Compound & Space group & Case & Functional & Remark & Result & experiment \\
\hline
Mg3Sb2 & P-3m1 & - & LDA & - & shear modulus (VRH average) 20.94 GPa; Young's modulus (Voigt–Reuss–Hill average) 54.78 GPa; C11 83.15 GPa; C12 42.76 GPa; C13 23.98 GPa; C33 82.58 GPa & shear modulus = 15.7 GPa (resonant ultrasound spectroscopy), Young's modulus = 41 GPa (approximate value) \\
body-centered cubic tantalum & - & - & LDA & - & V/N 17.1 Å³/atom & volume = 18.06 Å³/atom (diffraction) \\
ordered ZnS0.5Se0.5 & P3m1, trigonal & +2% biaxial strain in the (0001) plane & PBEsol & - & calculated lowest direct bandgap 1.376 eV & - \\
niobium phosphide & P63/mmc, hexagonal & started as NiAs type & MACE-MPA-0 (machine-learned potential) & - & V/N 15.8 Å³/atom & - \\
ordered W0.5Mo0.5Zn6 & R-3m, rhombohedral & - & PBE & - & a 5.440 angstrom; unit-cell parameter c 26.66 angstrom; mass per unit volume 7.759 g/cc; mean nearest-neighbour (NN) spacing 2.719 angstrom; minimum first-shell coordination distance d_min of Mo 2.719 angstrom; d_max from Mo to its first coordination shell 2.720 angstrom & - \\
Sn2CdBa & Amm2, orthorhombic & - & PET-MAD-S 1.6 (machine-learned potential) & - & V/N 34.4 Å³/atom & - \\
WVO4 & Cmmm & spins alternating (001) planes & r²SCAN & - & density of electronic states g(E) within roughly 0.4 eV on either side of the Fermi level 0.365 states/eV per atom; largest single-site spin moment (m_max) 1.389 μ_B & - \\
Al2IrNb & I-4m2, tetragonal & - & r²SCAN & - & V/N 15.3 Å³/atom & - \\
NaSb & P63/mmc, hexagonal & started as wurtzite & r2SCAN+D4 & doubtful: it includes the strain energy of another functional's geometry & ΔE relative to P21/c 729.6 meV per atom & - \\
Sn2CuPd & P3m1, trigonal & - & PBEsol & - & mass per unit volume 8.918 g/cc; mean nearest-neighbour (NN) spacing 2.641 angstrom; a 4.064 angstrom; average distance from the Pd site to its 8 nearest neighbors 2.713 angstrom & - \\
CsNa3S2 & C2/m & - & PBEsol & - & avg. 1NN shell distance (Na site) 3.001 angstrom & - \\
PbCuCoCr & F-43m, cubic & - & MACE-MPA-0 (machine-learned potential) & - & formation energy per atom 0.47 eV per atom & - \\
rhombohedral antimony selenide & R-3m, rhombohedral & - & PBE+D3(BJ) & - & V/N 26.3 Å³/atom & Sb2Se3 (Pnma): volume = 26.92 Å³/atom (diffraction) \\
Mg5Zn2O7 & R-3m & - & PBEsol & - & formation energy per atom -2.41 eV per atom & - \\
Cu3Co2 & R-3m, rhombohedral & -3% biaxial strain in the (0001) plane & LDA & - & net magnetization 0.51 μB per atom & - \\
2H-niobium disulfide & P63/mmc, hexagonal & at 8 GPa & rSCAN & - & density of electronic states g(E) within roughly 0.2 eV on either side of the Fermi level 0.796 states/eV per atom & - \\